* ordered In0.5Al0.5Sb in R3m, +1.6% [11-20] uniaxial strain: LDA average volume per atom 31.2 Å^3/atom
* Zr6PtIn intermetallic in Pm-3: LDA average volume per atom 19.8 Å^3/atom
* BaCrF6 in R-3m: LDA average volume per atom 12.9 Å^3/atom; vs experiment: volume 13.83 Å³/atom (diffraction)
* MnRh2In intermetallic in R-3m: rMS-RPBEl average volume per atom 15.3 Å^3/atom
* ScInW2N6 (scandium indium tungsten nitride) in Pm: PET-OMAD-S (machine-learned potential) average volume per atom 14.0 Å^3/atom
* Mg3BN3 in P4/mmm, -1.2% [001] uniaxial strain: PET-OMat-S (machine-learned potential) average volume per atom 10.8 Å^3/atom; vs experiment: unstrained Mg3BN3 (P63/mmc): volume 12.46 Å³/atom (diffraction)
* NbRuIr intermetallic in P63/mmc: HISS+SOC average volume per atom 15.0 Å^3/atom
* FrKF2 (francium potassium fluoride) in R-3m: r2SCAN average volume per atom 23.8 Å^3/atom
* RuPtCuAl3 in I4/mmm: HISS average volume per atom 13.2 Å^3/atom
* SrCaCdI6 (strontium calcium cadmium iodide) in P312: r²SCAN+D3(BJ) average volume per atom 41.1 Å^3/atom
* Hg3Cu intermetallic in Pm-3m: r2SCAN average volume per atom 20.0 Å^3/atom
* LaLuCu2O2Se2 in P4mm, -1% biaxial strain in the (100) plane: r2SCAN average volume per atom 16.7 Å^3/atom
* Mg2CdSe2Te in Cmc21, -3% uniaxial strain along [100]: PET-OMat-S (machine-learned potential) average volume per atom 29.7 Å^3/atom
* TaRuIrRh intermetallic in Pmmm: LAK average volume per atom 15.1 Å^3/atom
* HfSnSe2Te2 in P-3m1, -1.2% [0001] uniaxial strain: HSE06+D3(BJ) average volume per atom 26.1 Å^3/atom
* In6AsPS4 in C2/m: r2SCAN average volume per atom 22.0 Å^3/atom